Computed values

* monoclinic Al₂AsN in Cm, #8, +1% biaxial strain in the (010) plane: DFT-PBEsol volume 16 Å³/atom
* InSe in I4/mcm: DFT-PBEsol volume 26 Å³/atom
* cubic platinum monosilicide in Fm-3m, #225, at 12 GPa: DFT-PBE computed band gap 0.0 eV; vs experiment: PtSi (B31, Pnma) at ambient pressure: band gap = 0 eV (a metal, no gap)
* rhombohedral Li₂SbPO₆ in R-3, #148: vdW-DF-C09 m_h* (harmonic average over directions) 2.504 m0, isotropic shear modulus μ (Hill approximation) 103.8 GPa, modulus of elasticity (Hill average) 257.5 GPa, c11 307.1 GPa, c12 53.08 GPa
* tetragonal ordered In₀.₅Ga₀.₅N in P-4m2, #115: PET-OMat-S (machine-learned potential) isotropic shear modulus μ (Hill approximation) 76.15 GPa, modulus of elasticity (Hill average) 193.5 GPa, c11 261.7 GPa, c12 46.75 GPa, c13 109.6 GPa, c33 208.1 GPa
* monoclinic ordered Al₁.₅Ga₀.₅O₃ in Cm, #8, -3% biaxial strain in the (010) plane: DFT (LDA) computed smallest direct gap 4.346 eV; vs experiment: Al1.5Ga0.5O3 (alloy, R-3c): band gap = 7.88 eV (film, XPS energy-loss onset)
* cubic Hf₃CrN₄ in Pm-3m, #221, on the lattice of Hf3TiN4: DFT-r2SCAN c44 152.8 GPa, max. atomic spin moment m_s 3.354 Bohr magnetons, ν_H 0.231, polycrystalline longitudinal elastic wave velocity v_l 6.537 km/s, S-wave velocity of the polycrystalline material 3.868 km/s, Θ_D (elastic) 572.1 K
* monoclinic Hf₂TiN₃ in C2/m, #12: revTPSS (remark: doubtful: it includes the strain energy of another functional's geometry) formation enthalpy -1.8 eV/atom
* rhombohedral ordered CdS₀.₂Se₀.₈ in R3m, #160: Stillinger-Weber (force field) B_0 55 GPa
* monoclinic ordered Ge₀.₂₅Si₀.₇₅O₂ in C2/m, #12: DFT-r2SCAN S-wave velocity of the polycrystalline material 6.487 km/s, Θ_D (elastic) 1062 K
* PbSiS3 in R3c, +2% uniaxial strain along [0001]: DFT-PBEsol a-axis lattice constant 6.568 angstrom, cell parameter along the c axis 21.68 angstrom, ρ 4.077 g/cc, average nearest-neighbor distance 2.216 angstrom, shortest S–neighbor distance in the first coordination shell 2.047 angstrom, first-shell S bond distance (max.) 2.047 angstrom
* rhombohedral ordered PtSi₀.₂₅Ge₀.₇₅ in R3, #146, on the lattice of Co4SiGe3: DFT-PBE electronic DOS g(E_F) 0.238 states/eV per atom